## Ba$_2$SrB$_2$O$_6$ (C2/m)
HSE06 results
calculated smallest direct gap: 5.301 eV

## BaSn$_2$F$_5$I (Pmma), S at the F position (S$_{\mathrm{F}}$) (site 3 of 3), 1 in every 20 substituted
HSE06 results
calculated widest gap near the Fermi level: 2.696 eV
calculated gap between filled and empty levels: 0.418 eV
largest spin moment on one atom: 0.150 μB

## Hf$_2$ZrRh (P4/mmm), neutral Zr interstitial (Zr$_{\mathrm{i}}$), 32-atom supercell, referenced to the pure elements
vdW-DF-cx results
remark: doubtful: it includes the strain energy of another functional's geometry
formation energy: 3.4 eV

## InSc2AlO6 (Cm)
LDA results
electron effective mass: 0.48 electron masses

## La$_2$Ni$_2$Au (Cmmm)
optB86b-vdW results
density of states within about 0.4 eV of the Fermi level: 0.789 states/eV per atom

## In$_2$PSb (Pm), neutral Sb interstitial (Sb$_{\mathrm{i}}$), supercell of 24 atoms
PBEsol results
calculated gap between filled and empty levels: 0.000 eV

## Rb$_2$NaRhBr$_6$, film, in (10$\bar{1}$0) orientation,, ~13 Å thick, indexed on the ordered crystal's axes, outermost Rb replaced by K
sX-LDA results
ionization energy: 6.8 eV

## Fe$_2$NiGa inverse Heusler alloy, neutral Fe vacancy (V$_{\mathrm{Fe}}$) (next to 4 Fe and 4 Ni), 32-atom supercell, referenced to the pure elements
SevenNet-l3i5 (machine-learned potential) results
formation energy: 1.2 eV

## ScVO$_3$ (R$\bar{3}$), (11$\bar{2}$0) slab, 5.1 Å thick
r²SCAN results
mean distance to the nearest neighbour: 1.924 Å
distance between the film's outermost nuclei: 4.327 Å
shortest distance between two atoms: 1.747 Å

## Y$_8$BTe$_4$Se$_3$ (R$\bar{3}$m), I at the Te position (I$_{\mathrm{Te}}$) (site 1 of 2), 1 in every 8 substituted
HSE06 results
density of states within about 0.4 eV of the Fermi level: 0.311 states/eV per atom

## potassium tritelluride (K$_2$Te$_3$) (Pnma), Cs at the K position (Cs$_{\mathrm{K}}$), 1 in every 24 substituted
HSE06 results
lattice constant a: 16.16 Å
lattice constant b: 10.31 Å
lattice constant c: 4.744 Å
mean distance from the doped site to its 8 nearest neighbours: 3.851 Å
change in volume per atom: 0.935 %

## Ag2GeS3 (Cmc21), B substituting for Ge, 1 in 6
HSE06 results
calculated widest gap near the Fermi level: 1.584 eV
calculated gap between filled and empty levels: 0.000 eV
lab value: Ag2GeS3 (Cmc21): optical gap 2.04 eV (extrapolated as for an indirect gap, at an unstated temperature, by diffuse reflectance, on a polycrystalline sample)

## Zr2TiC3 (I4/mmm), neutral Zr vacancy, 30-atom cell, from the pure elements
MACE-MPA-0 (machine-learned potential) results
formation energy: 8.0 eV

## MgY$_2$Ag (P4/mmm), (110) slab, 13.0 Å thick
HISS results
density of states within about 0.2 eV of the Fermi level: 0.818 states/eV per atom

## AgAlS2 (Pna21), Se substituting for S (site 2 of 2), 1 in 16
HSE06 results
substitution energy: 0.3 eV

## Cs2AgAuCl4F2 (Fmmm)
OFR2 results
hole mass (harmonic mean over directions): 0.754 m_e

## Fr4Mg2SeS3 (Cm)
MS-PBEl results
electron effective mass: 0.27 electron masses

## GdHg (Pm$\bar{3}$m), (110) slab, 10.4 Å thick
HSE06 results
density of states within about 0.2 eV of the Fermi level: 0.701 states/eV per atom
spin polarisation near the Fermi level: 12.42 %
largest spin moment on one atom: 7.450 μB

## Ga3Al3N4P2 (P-4m2), C substituting for P, 1 in 8
HSE12 results
remark: doubtful
net spin moment of the cell: 0.000 μB
largest spin moment on one atom: 0.000 μB

## La4CoBi2 (Cmmm)
BEEF-vdW results
volume: 32 Å³ per atom

## Ti$_3$Ni$_4$ (R$\bar{3}$)
r²SCAN+SOC results
density of states within about 0.4 eV of the Fermi level: 0.781 states/eV per atom

## magnesium acetylide (MgC$_2$) (P4$_2$/mnm), Pb at the Mg position (Pb$_{\mathrm{Mg}}$), 1 in every 16 substituted
rVV10 results
remark: doubtful: it includes the strain energy of another functional's geometry
substitution energy: 3.9 eV

## Nb2Mn3Si (P63/mmc)
PBEsol results
magnetic moment: 0.4 μB per atom

## Ga$_5$PAs$_2$Sb$_2$ (P1), neutral As vacancy (V$_{\mathrm{As}}$) (site 1 of 2), 30-atom supercell, referenced to the pure elements
PBEsol results
remark: doubtful
formation energy: 2.9 eV